Computed values

* HfTe5 (space group Cmcm), -1.5% uniaxial strain along [100]: HSE06+D3(BJ) computed band-gap energy 0.00 eV [experiment: unstrained HfTe5 (Cmcm): band gap 0.03 eV (single crystal, Arrhenius fit of resistivity)]
* Ta3Hf3GeSi2 (space group P-62m): r2SCAN formation energy per atom -0.45 eV/atom
* C2H6Br2SSe (space group P2_1/c), P = 1.5 GPa: GW (G0W0@r2SCAN) computed band-gap energy 4.09 eV
* InAlNSb (space group P2_1/m): mBEEF D(E) averaged from about 0.2 eV below to about 0.2 eV above E_F 0.175 states/eV per atom